Simulation summary

At the PBE level, O5Sb2Si [P-421m, no. 113] shows a volume of 26 Å3/atom.

According to HSE06, TlAuI2 [C2/m] has a volume of 48 Å3/atom.

According to PBE, Na3AgS2 [Ibam] has a volume of 24 Å3/atom. In experiments on it, the volume is 23.06 Å³/atom (diffraction).

At the r2SCAN level, Co2Ge2La [I4/mmm, no. 139] shows a volume of 17 Å3/atom.

At the r2SCAN level, Mn3ReN4 [P-43m] shows a volume of 12 Å3/atom.

At the r²SCAN+rVV10 level, Na2Mn2OSe2 [I4/mmm] shows a volume of 18 Å3/atom.

At the r2SCAN level, AsBrLuO [P-3m1, no. 164] shows a volume of 23 Å3/atom.

At the r²SCAN+D4 level, HgIBr [Pnma] shows a volume of 37 Å3/atom.

According to r²SCAN+rVV10, Br3ClCs2Pd [Cmc21, no. 36] has a volume of 35 Å3/atom.

According to r2SCAN, Ge3LuNi [Cmmm, no. 65] has a volume of 17 Å3/atom.

According to r²SCAN+rVV10, Cs2O3Th [P63/mcm, no. 193] has a volume of 23 Å3/atom.

At the r2SCAN level, α-Mg3Sb2 shows a volume of 26 Å3/atom. As measured, it has a volume of 26.18 Å³/atom (diffraction).

At the r2SCAN level, AsAuK2 [Cmcm, no. 63] shows a volume of 29 Å3/atom.

According to r2SCAN, Ba2BrF2I [P4mm, no. 99] has a volume of 28 Å3/atom.

At the r²SCAN+rVV10 level, AsK [P212121, no. 19] shows a volume of 30 Å3/atom. In the lab, it shows a volume of 34.11 Å³/atom (diffraction).

At the r2SCAN level, MnAuF6 [I4/mmm] shows a volume of 17 Å3/atom.